{"formula": "HfSSe", "sg": "P3m1, #156", "case": "biaxial ε∥ = -2.4%, (0001) plane", "xc": "HSE06+D3(BJ)", "computed smallest valence-to-conduction band gap at the same k-point [eV]": 1.619, "E_strain [meV/atom]": 14.81, "average in-plane stress (σxx + σyy)/2 (tensile > 0) [GPa]": -4.498}
{"formula": "AgCNS", "sg": "R3m, #160", "case": "+0.5% [1-100] uniaxial strain", "xc": "DFT-PBEsol", "computed smallest valence-to-conduction band gap at the same k-point [eV]": 2.499}
{"formula": "delafossite silver aluminum oxide", "sg": "R-3m, #166", "case": "biaxial ε∥ = +1.6%, (0001) plane", "xc": "OFR2", "computed smallest valence-to-conduction band gap at the same k-point [eV]": 3.006}
{"formula": "SrPb5S6", "sg": "C2/m, #12", "case": "under 1.5 GPa pressure", "xc": "M08-SO", "computed smallest valence-to-conduction band gap at the same k-point [eV]": 3.269}
{"formula": "ilmenite cadmium metastannate", "sg": "R-3, #148", "case": "+0.75% [11-20] uniaxial strain", "xc": "GW (G₀W₀@PBE)", "computed smallest valence-to-conduction band gap at the same k-point [eV]": 2.377, "measured": "unstrained CdSnO3 (ilmenite, R-3): band gap = 3.07 eV"}
{"formula": "half-Heusler TiPdSn", "sg": "F-43m, #216", "xc": "DFT-HSE06", "computed smallest valence-to-conduction band gap at the same k-point [eV]": 1.650}
{"formula": "Rb2TeS2", "sg": "Cmc2_1, #36", "xc": "DFT-PBEsol", "computed smallest valence-to-conduction band gap at the same k-point [eV]": 1.104}
{"formula": "orthorhombic germanium(II) sulfide", "case": "[010]–[100] shear strain: +3%", "xc": "DFT-HSE06", "computed smallest valence-to-conduction band gap at the same k-point [eV]": 1.746, "measured": "unstrained GeS (Pnma): smallest direct gap = 1.59 eV (single crystal, 295 K, photoreflectance)"}
{"formula": "SnGeSi4", "sg": "P3m1, #156", "xc": "LAK", "computed smallest valence-to-conduction band gap at the same k-point [eV]": 0.786}
{"formula": "Rb2InBiI6", "sg": "R3, #146", "case": "under 4 GPa pressure", "xc": "TASK", "computed smallest valence-to-conduction band gap at the same k-point [eV]": 1.794}
{"formula": "α-germanium(IV) nitride", "case": "+2.4% [11-20] uniaxial strain", "xc": "PBEsol0", "computed smallest valence-to-conduction band gap at the same k-point [eV]": 4.341}
{"formula": "CaMg2Sb2", "sg": "P-3m1", "case": "at 6 GPa", "xc": "GW (G₀W₀@PBE)", "computed smallest valence-to-conduction band gap at the same k-point [eV]": 2.083}
{"formula": "Al3B2P3As2", "sg": "R3m, #160", "xc": "BLYP", "computed smallest valence-to-conduction band gap at the same k-point [eV]": 0.810}
{"formula": "ordered LiAgSe0.5Te0.5", "sg": "P-6m2, #187", "xc": "r2SCAN0", "computed smallest valence-to-conduction band gap at the same k-point [eV]": 1.406}
{"formula": "Pb3GeSSe3", "sg": "Cm, #8", "xc": "RS-DDH+SOC", "computed smallest valence-to-conduction band gap at the same k-point [eV]": 0.606}
{"formula": "zinc molybdenum oxide", "sg": "P2/c, #13", "case": "biaxial ε∥ = -1.5%, (100) plane", "xc": "TASK", "computed smallest valence-to-conduction band gap at the same k-point [eV]": 3.042, "measured": "unstrained ZnMoO4 (wolframite, P2/c): band gap = 3.22 eV"}
{"formula": "Ca2LaTaO6", "sg": "R-3", "xc": "M11", "computed smallest valence-to-conduction band gap at the same k-point [eV]": 10.72}
{"formula": "KNbO3", "sg": "Amm2", "case": "+0.8% biaxial strain in the (010) plane", "xc": "DFT-HSE06", "computed smallest valence-to-conduction band gap at the same k-point [eV]": 4.340}
{"formula": "zinc-blende ZnSe", "case": "+3% [001] uniaxial strain", "xc": "AM05", "computed smallest valence-to-conduction band gap at the same k-point [eV]": 1.185, "measured": "ZnSe (F-43m): band gap = 2.7 eV (p-type)"}
{"formula": "Cs2Na2SeTe", "sg": "P4mm", "xc": "RS-DDH", "computed smallest valence-to-conduction band gap at the same k-point [eV]": 3.614}
{"formula": "bismuth trisulfide", "sg": "P2_1/m, #11", "case": "lattice fixed to that of Bi2Se3", "xc": "SCAN+rVV10", "computed smallest valence-to-conduction band gap at the same k-point [eV]": 1.417, "measured": "Bi2S3 (Pnma): smallest direct gap = 1.7 eV (electrodeposited film)"}
{"formula": "SrAlGaB2O7", "sg": "R3, #146", "case": "biaxial ε∥ = +3%, (0001) plane", "xc": "r2SCAN0", "computed smallest valence-to-conduction band gap at the same k-point [eV]": 7.102, "E_strain [meV/atom]": 15.22, "average in-plane stress (σxx + σyy)/2 (tensile > 0) [GPa]": 5.770}
{"formula": "Li6OTe2", "sg": "Fm-3m, #225", "xc": "DD-RSH-CAM", "computed smallest valence-to-conduction band gap at the same k-point [eV]": 2.546}
{"formula": "ordered In0.5Ga0.5Se", "sg": "P3m1, #156", "case": "under 2 GPa pressure", "xc": "r2SCAN+D3(BJ)", "computed smallest valence-to-conduction band gap at the same k-point [eV]": 0.906}